DFT results

Within PBE+D3(BJ), a Se atom occupying a Br lattice site (Se_Br) in CdI2-type magnesium dibromide (-0.5% biaxial strain in the (0001) plane, 1/18 doping) is found to have a total spin moment per cell of 1 Bohr magnetons and a largest local spin magnetic moment μ_spin of 0.322 Bohr magnetons. Within PET-OMat-S (machine-learned potential), Al8Nb2Ti (C2/m) is found to have a G_Hill of 80.42 GPa, a Young's modulus E in the Hill approximation of 196.7 GPa, a frequency of the highest optical mode at Γ in the computed cell of 344.1 cm⁻¹ and an E_mix (ref. Nb3Al8 and Ti3Al8, both C2/m) of 4.614 meV per atom. beta-trisilicon tetranitride was studied in TPSS, where its theoretical minimum direct band gap equals 4.639 eV. Experimentally, Si3N4 (cubic spinel, Fd-3m) has a band gap of 4.8 eV (powder, soft X-ray absorption and emission spectroscopy). Within LDA, a Mn atom occupying a Ru lattice site (Mn_Ru) (site 2 of 2) in B8OsRu3 (Amm2) (1/9 substitution) is found to have a substitution energy of -0.5 eV. A 2D sheet of alpha-germanium(II) selenide (layer count 3) was studied in LDA, where its conduction band minimum below the vacuum level equals 3.9 eV. In the lab, GeSe (Pnma) shows an electron affinity of 4.27 eV (ionisation energy less the band gap). A neutral O vacancy (site 3 of 5) in K2TaNbO6 (Amm2) (30-atom cell, from the pure elements) was studied in MACE-MPA-0+D3(BJ) (machine-learned potential), where its energy of formation equals 5.2 eV. The (010) facet of Hg3Se2Te (Imm2) (13.6 Å thick) was studied in PBE+D3(BJ), where its ionisation energy equals 5.1 eV. Within r²SCAN+rVV10, a neutral N monovacancy (V_N) (site 1 of 2) in orthorhombic magnesium silicon nitride (Pna2_1) (32 atoms/cell) is found to have a total spin moment per cell of 1 Bohr magnetons and a largest local spin magnetic moment μ_spin of 0.154 Bohr magnetons.